tetragonal ScZrTi2Bi2 (space group #107) / MACE-MPA-0 (machine-learned potential) (remark: without LO-TO splitting) / ω_max(Γ) 223 cm⁻¹
trigonal BaZnOS (space group #156) / LC-ωPBE / calculated bandgap energy 8.53 eV [measured: BaZnOS (Cmcm): band gap = 3.9 eV (powder, diffuse reflectance)]
rhombohedral InCrO2 (space group #166), +0.5% biaxial strain in the (11-20) plane / DFT (r2SCAN) / DOS near E_F (about ±0.2 eV) 0.021 states/eV per atom / spin polarization near the Fermi level -1.46 % / maximum site-projected spin moment 2.604 μ_B / strain energy per atom 0.723 meV atom⁻¹ / mean biaxial stress (tension positive) 1.802 GPa
cubic Zr4CO3 (space group #221) / hybrid DFT (HSE06) / DOS near E_F (about ±0.4 eV) 0.346 states/eV per atom / Voigt–Reuss–Hill shear modulus 109.4 GPa / VRH-averaged elastic modulus E 284.3 GPa / maximum phonon frequency at Γ (simulation cell) 560.4 cm⁻¹ / Poisson's ratio (Hill) 0.300 / longitudinal sound speed in the polycrystalline material 7.221 km s⁻¹
tetragonal ScAlGe (space group #139) / DFT (r2SCAN) / bulk resistivity at room temperature 24.4 uOhm cm
AgInSn (space group Ima2) / DFT (r2SCAN) / mean atomic volume 22.9 Å3/atom
rhombohedral NiZnSn2O6 (space group #146) / hybrid DFT (HSE06) / CBM effective mass 0.26 m₀
tetragonal KRb3Sr4Bi4 (space group #107) / DFT (PBEsol) / bulk modulus 15 GPa
trigonal YAgSe2 (space group #156) / DFT (PBEsol) / second-order elastic constant C13 46.82 GPa / second-order elastic constant C33 87.79 GPa / second-order elastic constant C44 8.53 GPa / Poisson's ratio (Hill) 0.385 / longitudinal sound speed in the polycrystalline material 3.782 km s⁻¹ / shear sound speed (polycrystalline) 1.635 km s⁻¹
tetragonal YRh2NiB (space group #123), +1% uniaxial strain along [100] / DFT (r2SCAN) / mean atomic volume 13.9 Å3/atom
YbCo2 (space group Fd-3m), +1% biaxial strain in the (001) plane / SevenNet-0 (machine-learned potential) / strain energy per atom 0.070 meV atom⁻¹ / mean biaxial stress (tension positive) 0.125 GPa
tetragonal LaRu2SiAs (space group #107), at 6 GPa / r2SCAN+SOC / mean atomic volume 17.4 Å3/atom